First-principles data

Experiment gives VS (P63/mmc) a volume of 14.21 Å³/atom (diffraction). When vanadium monosulfide (space group P-6m2) is calculated with LDA, the volume per atom is 12.5 Å³ per atom.
When Ni (Fm-3m) is measured, the volume is 10.94 Å³/atom (diffraction). We ran r²SCAN on Ni (space group Fm-3m) and found that its volume per atom is 10.6 Å³ per atom.
Measurements on unstrained GeO2 (P42/mnm) find a volume of 9.22 Å³/atom (diffraction). We ran SevenNet-0 (machine-learned potential) on cristobalite-type germania (space group P41212) (+1% [110] uniaxial strain) and found that its volume per atom is 15.8 Å³ per atom.
When PbSiGeC (space group R3m) is calculated with PW91, the volume per atom is 20.5 Å³ per atom.